First-principles data

Calculations on rhombohedral AcOF in R-3m with r²SCAN+rVV10 yield a volume of 18 Å³/atom.
Calculations on tetragonal ThNi2Be2 in I4/mmm with r²SCAN yield a volume of 14 Å³/atom.
With GGA-PBE, we obtain for cubic Gd2CuZn in Fm-3m a volume of 23 Å³/atom.
With r²SCAN, we obtain for γ′-Ni3Al a volume of 11 Å³/atom.
Calculations on monoclinic MgZnMn2O4 in Pm with r²SCAN+U yield a volume of 13 Å³/atom.
Calculations on hexagonal Tc2NiBe3 in P6_3/mmc with r²SCAN yield a volume of 10 Å³/atom.
With GGA-PBE, we obtain for LiCa4As2Te in I4/mcm a volume of 28 Å³/atom.
Calculations on tetragonal BaMnAgSb2 in I-4m2 with GGA-PBE yield a volume of 28 Å³/atom.
Calculations on GeO2 in I4/m with HSE yield a volume of 11 Å³/atom. When GeO2 (P42/mnm) is measured, the volume is 9.26 Å³/atom (diffraction).
Calculations on tetragonal NaBiMo2O8 in I-4 with r²SCAN+rVV10 yield a volume of 13 Å³/atom.
With r²SCAN, we obtain for monoclinic BP3N6 in P2_1 a volume of 9 Å³/atom.
Calculations on KNaSi8 in P2/m with r²SCAN+rVV10 yield a volume of 24 Å³/atom.
Calculations on orthorhombic NaCaMn2O5 in Pmc2_1 with r²SCAN yield a volume of 11 Å³/atom.
Calculations on ScB3C in Cmmm with r²SCAN yield a volume of 10 Å³/atom.
Calculations on cubic CsIr2O6 in Fd-3m with GGA-PBE yield a volume of 15 Å³/atom.
With r²SCAN+rVV10, we obtain for orthorhombic NaFe4S4 in Cmmm a volume of 20 Å³/atom.
Calculations on half-Heusler LiZnSb with HSE yield a volume of 21 Å³/atom.
Calculations on tetragonal Re3S2Cl5 in I-4 with GGA-PBE yield a volume of 35 Å³/atom.
With r²SCAN, we obtain for tetragonal LaFeNi8Si4 in I4/mcm a volume of 12 Å³/atom.
Calculations on orthorhombic Ba2(CN2)Cl2 in Cmce with GGA-PBE yield a volume of 21 Å³/atom.
Calculations on Cs2HgSiO4 in C2 with r²SCAN+rVV10 yield a volume of 18 Å³/atom.
With r²SCAN, we obtain for trigonal ZnMnSe2 in P3m1 a volume of 24 Å³/atom.
Calculations on monoclinic Ca2HfMoO6 in P2_1/c with r²SCAN+U yield a volume of 12 Å³/atom.
Calculations on CaNi4B in P6/mmm with GGA-PBE yield a volume of 13 Å³/atom. In experiments on it, the volume is 12.68 Å³/atom (diffraction).